Benchmark for SbCl3F2 (I-4)

Volume. Measurements give 25.94 Å³/atom (diffraction). Calculations give 23.85 Å³/atom with r²SCAN+rVV10 and 24.45 Å³/atom with r²SCAN+D4.